Calculated properties

## Lu2MgNi9 (R3m)
r2SCAN meta-GGA results
current spin polarisation (positive for majority spin): 0.00 %
smallest unscreened plasma frequency for any polarisation direction: 2.33 eV
maximum plasma frequency over all directions: 3.42 eV
ρ × λ: 15.1 10⁻¹⁶ Ω m²
ρλ along the best axis: 13.1 10⁻¹⁶ Ω m²
ρ × λ (worst-case axis): 21.8 10⁻¹⁶ Ω m²

## TmFe4Si2 (Pnnm, no. 58)
r2SCAN meta-GGA results
ΔH_f: -0.4 eV atom⁻¹

## Na3MoO4 (P2/c, no. 13)
r²SCAN+U results
remark: the magnetic order is undecided
magnetization M: 0.1 μ_B/atom

## Ta (P42/mnm, no. 136), spin polarisation off
r2SCAN meta-GGA results
atomic volume: 19 Å³/atom
experiment: Ta (P-421m): volume = 18.41 Å³/atom (diffraction)